We ran DFT-r2SCAN on PbFCl-type BaClF and found that its volume is 23 Å³ per atom. In experiments on it, the volume is 23.25 Å³/atom (diffraction). We ran DFT-HSE06 on BaSrAlSbO6 [F-43m] and found that its calculated band gap is 3.7 eV. We ran DFT-r2SCAN on YTa3C4 [Cmmm] and found that its volume is 12 Å³ per atom. When chalcopyrite MgGeAs2 is calculated with DFT-r2SCAN, the modulus of rigidity is 29 GPa and the Young's modulus is 75.6 GPa. We ran DFT-r2SCAN on the (116) Zr2Zn surface [I4/mmm] and found that its surface formation energy is 1.8 J m-2. We ran DFT-HSE06 on SrTi(BO3)2 [R-3] and found that its calculated Eg (direct) is 4.96 eV and its calculated band gap including spin-orbit coupling is 4.83 eV. We ran DFT-r2SCAN on Ti4Zn2O [Fd-3m] and found that its magnetic moment per atom is 0.0 μB per atom. When Sr2Ni3Sn5 [Ibam] is calculated with r²SCAN+DMFT at 600 K with a fixed double counting, paramagnetic, the gap in the paramagnetic DMFT spectral function is 0.0 eV, the m*/m_DFT from DMFT is 1.16, the electronic specific heat coefficient γ per formula unit from dynamical mean-field theory is 11.5 mJ/(mol K²), the largest instantaneous local magnetic moment along one axis from DMFT is 0.95 Bohr magnetons and the largest persistent on-site moment along one axis in the paramagnetic DMFT solution is 0.06 Bohr magnetons. When GdInO3 [P6_3cm] is calculated with a test of r²SCAN's magnetic order (no splitting calculated) (remark: not an altermagnet), the average altermagnetic spin splitting (HSE06) is 0.000 eV. When Ca2Ge [Pnma] is calculated with DFT-r2SCAN, the volume is 28 Å³ per atom. In the lab, Ca2Ge (P63mc) shows a volume of 31.39 Å³/atom (diffraction). When ZrAgIn [F-43m] is calculated with DFT-r2SCAN, the calculated density is 7.69 g/cm³, the decomposition energy (negative if stable) is 135 meV per atom and the E_coh is 3.81 eV atom⁻¹. We ran DFT-r2SCAN on the (001) Mn3Pt5 surface [Cmmm] and found that its surface formation energy is 2.1 J m-2. We ran AFQMC on cohesion (against r²SCAN+rVV10) on c-Si and found that its change in cohesive energy on going from DFT to auxiliary-field QMC is -0.06 eV atom⁻¹. When Li4InF7 [P-1] is calculated with DFT-r2SCAN, the modulus of rigidity is 17 GPa and the Young's modulus is 43 GPa. When Sn4TeS3 [Pm] is calculated with r²SCAN+rVV10, the compression modulus is 31 GPa. We ran DFT-HSE06 on wurtzite-derived Zn2PN3 and found that its calculated band gap is 4.2 eV. Experiment gives it a band gap of 4.2 eV (powder, N K-edge X-ray emission and absorption spectroscopy).